Computed values

hexagonal Pt1 Si1 V1 (P-62m) was studied in PW91 (remark: not the ground state), where its calculated bandgap equals 0.00 eV.
Within SCAN, Cd3ZnS4 (Cm) (-1.2% uniaxial strain along [100]) is found to have a calculated bandgap of 1.67 eV.
orthorhombic ordered AlP0.75Sb0.25 (Amm2) (on the lattice of Al4P3As) was studied in HSE06 hybrid DFT, where its calculated bandgap equals 0.82 eV.
tetragonal ordered CsPbCl1.5I1.5 (P-4m2) was studied in PBE+D3(BJ), where its calculated bandgap equals 1.73 eV.
orthorhombic ordered Mg0.25Cd0.75S (Amm2) (-1.5% uniaxial strain along [001]) was studied in PBE+D3(BJ), where its calculated bandgap equals 1.47 eV.
rock salt YN (Fm-3m) (+1.6% uniaxial strain along [110], other dimensions held) was studied in GW (G0W0@PBE), where its calculated bandgap equals 0.51 eV. Measurements on unstrained YN (Fm-3m) find a band gap of 1.5 eV.
Within PBEsol+SOC, rock salt SnP is found to have a calculated bandgap of 0.00 eV.
Within DFT (PBEsol), NaCuSe (P4/nmm) (remark: doubtful: the gap is so narrow that the bands may be crossed or inverted) is found to have a calculated bandgap of 0.02 eV.
beta-InSe (P63/mmc) (-4.5% biaxial strain in the (0001) plane, other dimensions held) was studied in HSE06@PBE, where its calculated bandgap equals 1.65 eV. As measured, unstrained InSe (P63/mmc) has a band gap of 1.34 eV (12 K, photoluminescence).
VFeP2S6 (C2) was studied in rVV10, where its calculated bandgap equals 0.36 eV.
tetragonal Ni (I4/mmm) (at 8 GPa) was studied in AM05, where its calculated bandgap equals 0.00 eV. In experiments on Ni (Fm-3m) at ambient pressure, the band gap is 0 eV (a metal, no gap).
Within WC, orthorhombic ordered Hf0.25Zr0.75O2 (Amm2) (at 15 GPa) is found to have a calculated bandgap of 3.98 eV.
Within HSE06 hybrid DFT, WMoO4 (P-6m2) is found to have a calculated bandgap of 0.97 eV.
rhombohedral ordered Sc0.6In0.4N (R-3m) (+1.6% biaxial strain in the (0001) plane) was studied in DFT (PBEsol), where its calculated bandgap equals 0.71 eV.
Within HSE06 hybrid DFT, Cs2PtF6 (P-3m1) is found to have a calculated bandgap of 4.80 eV.
cadmoselite (CdSe) was studied in PBE0@PBE, where its calculated bandgap equals 2.20 eV. Measurements on CdSe (P63mc) find a band gap of 1.74 eV (α, 298 K).
antiperovskite Ca3NSb was studied in GW (G0W0@PBE), where its calculated bandgap equals 1.07 eV.
Within WC, orthorhombic Al8 Pt3 Ti1 (C222) is found to have a calculated bandgap of 0.00 eV.
Within HSE06+D3(BJ), tetragonal Se1 Zn1 (P4/nmm) (-1.5% biaxial strain in the (001) plane) is found to have a calculated bandgap of 2.62 eV. Measurements on unstrained Se1 Zn1 (zincblende, F-43m) find a band gap of 2.7 eV (298 K).
KLiO8I2 (R-3m) (at 5 GPa) was studied in DFT (PBEsol), where its calculated bandgap equals 1.76 eV.
Cu2CoSnS4 (Fmm2) (+3% uniaxial strain along [001], other dimensions held) was studied in DFT (PBEsol), where its calculated bandgap equals 0.00 eV.
rhombohedral Al2 Au1 Co1 Ga2 (R-3m) was studied in DFT (PBE), where its calculated bandgap equals 0.00 eV.
Within vdW-DF-cx, Co3NiB2 (Fmm2) (+0.75% uniaxial strain along [010]) is found to have a calculated bandgap of 0.00 eV.
Within r2SCAN+rVV10, L10 MnGa (at 3 GPa) is found to have a calculated bandgap of 0.00 eV.